Simulation summary

crystal	space group	case	measured	functional	result
NbTi3O8	P2/m	-	-	GGA-PBE	a 4.705 Å; b 2.983 Å; c 9.420 Å
trigonal Mo2V2S5Se3	P3m1	As_{Se} (site 2 of 3), 16.7% As	-	PBE+D3(BJ)	a 3.188 Å; c 24.06 Å; mean dopant-site bond length (CN = 3) 2.600 Å; per-atom volume change ΔV/V0 -1.158 %
trigonal Hf3Se5Te	P3m1	-	-	PBE+D3(BJ)	a 3.733 Å; c 18.55 Å
rhombohedral InGaAsBi	R3m	-	-	r²SCAN	a 4.403 Å; c 21.55 Å; calculated density 6.447 g/cm^3; average nearest-neighbor distance ⟨dNN⟩ 2.579 Å; smallest interatomic separation 2.459 Å
trigonal Cu2TeSe	P3m1	Cl_{Se} (site 3 of 3), 16.7% Cl	-	DFT-LDA	a 3.925 Å; c 18.52 Å; mean dopant-site bond length (CN = 4) 2.589 Å; per-atom volume change ΔV/V0 1.858 %
InGa2PAs2	P3m1	Cd substituting for In, 1 in 4	-	r²SCAN	a 4.025 Å; c 10.09 Å; mean dopant-site bond length (CN = 4) 2.564 Å; per-atom volume change ΔV/V0 -0.707 %
monoclinic GeBiSbTe4	C2/m	-	-	rVV10	a 7.614 Å; b 4.396 Å; c 27.91 Å
hexagonal Ge3Si3N8	P-6	Sb_{Si}, 1 in 6	-	GGA-PBEsol	a 7.858 Å; c 3.066 Å; mean dopant-site bond length (CN = 4) 2.038 Å; per-atom volume change ΔV/V0 4.069 %
B2AsSb	R3m	Si substituting for Sb, 1 in 7	-	GGA-PBE	a 3.536 Å; c 17.46 Å; mean dopant-site bond length (CN = 4) 2.052 Å; per-atom volume change ΔV/V0 -2.804 %
orthorhombic Li3Sb (lithium antimonide)	Immm	-	Li3Sb (phase not stated): density 3.2 g/cm³ (290 K)	GGA-PBEsol	a 4.592 Å; b 4.593 Å; c 6.485 Å; calculated density 3.462 g/cm^3; average nearest-neighbor distance ⟨dNN⟩ 2.811 Å; mean bond length at the Sb site for 8-fold coordination 2.811 Å
monoclinic Sc2InN3	C2/m	-	-	GGA-PBEsol	a 10.16 Å; b 4.526 Å; c 6.414 Å; calculated density 5.873 g/cm^3; average nearest-neighbor distance ⟨dNN⟩ 2.232 Å; conventional-cell β 108.9 deg
tetragonal LuBi2O4Cl	P4/mmm	-	a = 3.823, c = 8.856 Å (diffraction)	GGA-PBE	a 3.854 Å; c 9.033 Å
NiTiCl6	R3	-	-	rev-vdW-DF2	a 5.980 Å; c 17.10 Å; calculated density 3.004 g/cm^3; average nearest-neighbor distance ⟨dNN⟩ 2.354 Å; average interlayer spacing 5.699 Å
1T-HfS2	P-3m1	-	a = 3.635 Å (CdI2 type), density 6 g/cm³ (hexagonal)	PBE+D3(BJ)	a 3.605 Å; c 5.746 Å; calculated density 6.229 g/cm^3; average nearest-neighbor distance ⟨dNN⟩ 2.541 Å; average interlayer spacing 5.746 Å
monoclinic Al5As4Sb	Cm	-	-	GGA-PBE	a 7.141 Å; b 4.124 Å; c 17.01 Å
pyrite-type palladium diselenide	-	Ag_{Pd}, 1 in 8	-	r²SCAN	a 6.275 Å; mean dopant-site bond length (CN = 6) 2.761 Å; per-atom volume change ΔV/V0 1.835 %
tetragonal AlPS4 (aluminum thiophosphate)	P-42c	Zn_{Al}, 1 in 4	-	PBE+D3(BJ)	a 5.696 Å; c 8.633 Å; mean dopant-site bond length (CN = 4) 2.349 Å; per-atom volume change ΔV/V0 0.133 %
monoclinic YSc3In2N6	C2/m	-	-	GGA-PBEsol	a 10.34 Å; b 4.622 Å; c 6.511 Å; calculated density 6.075 g/cm^3; average nearest-neighbor distance ⟨dNN⟩ 2.264 Å; conventional-cell β 109.1 deg
trigonal Zn8S5Se3	P3m1	P_{S} (site 1 of 5), 6.67% P	-	GGA-PBEsol	a 3.851 Å; c 25.34 Å; mean dopant-site bond length (CN = 4) 2.296 Å; per-atom volume change ΔV/V0 0.051 %
monoclinic GeSi2N4	Pm	Al_{Si} (site 1 of 4), 1 in 12	-	GGA-PBEsol	a 7.767 Å; b 2.973 Å; c 7.797 Å; mean dopant-site bond length (CN = 4) 1.851 Å; per-atom volume change ΔV/V0 1.102 %
trigonal GaAl3N4	P3m1	C_{N} (site 1 of 4), 1 in 16	-	DFT-LDA	a 3.111 Å; c 10.10 Å; mean dopant-site bond length (CN = 4) 1.940 Å; per-atom volume change ΔV/V0 1.117 %
monoclinic ZrTiTe4	P2/m	-	c = 6.55 Å (X-ray diffraction, on the paper's own axes)	PBE+D3(BJ)	a 6.444 Å; b 3.784 Å; c 6.596 Å; calculated density 6.705 g/cm^3; average nearest-neighbor distance ⟨dNN⟩ 2.792 Å; conventional-cell β 90.18 deg
monoclinic YScTa2O8	C2	-	-	DFT-LDA	a 6.785 Å; b 10.58 Å; c 4.957 Å; calculated density 7.712 g/cm^3; average nearest-neighbor distance ⟨dNN⟩ 1.949 Å; mean bond length at the Sc site for 8-fold coordination 2.232 Å
C	R-3m	-	C (phase not stated): density 3.5 g/cm³ (293 K, higher of two allotrope values)	rev-vdW-DF2	a 2.466 Å; c 20.35 Å; calculated density 2.234 g/cm^3; average nearest-neighbor distance ⟨dNN⟩ 1.424 Å; average interlayer spacing 3.392 Å